Zn4Mg2Se4STe (P1) by DFT-r2SCAN => mean atomic volume 24.3 Å^3/atom
NiPt2Co (C2/m) by DFT-PBEsol => mean atomic volume 13.0 Å^3/atom
Ru3WSi2 (P4/mmm) by DFT-r2SCAN => mean atomic volume 13.1 Å^3/atom
PtMn (Pm-3m) by DFT-HSE06 (remark: not the ground state) => mean atomic volume 15.3 Å^3/atom [experimental value: PtMn (P4/mmm): volume = 13.79 Å³/atom (diffraction)]
monoclinic NbAlO4, under biaxial strain of +1% in the (001) plane by SOGGA => mean atomic volume 11.9 Å^3/atom
GaAlAg2O4 (P-6m2), periodic 2/2 multilayer by DFT-PBEsol => mean atomic volume 11.4 Å^3/atom
In2CuTi2Zr (I4/mmm) by DFT-PBEsol => mean atomic volume 17.8 Å^3/atom
SnGaMg6 (P4/mmm) by optB88-vdW => mean atomic volume 21.4 Å^3/atom
SrCa2As2 (P-3m1) by DFT-r2SCAN => mean atomic volume 30.6 Å^3/atom
Zn2SiO4-III by DFT-HSE06 => mean atomic volume 12.6 Å^3/atom [experimental value: Zn2SiO4 (R-3): volume = 12.46 Å³/atom (diffraction)]
Pb3CdTe4 (Pmm2) by DFT-PBEsol => mean atomic volume 32.2 Å^3/atom
W2B (I4/mcm) by DFT (LDA) => mean atomic volume 11.9 Å^3/atom [experimental value: volume = 12.26 Å³/atom (diffraction)]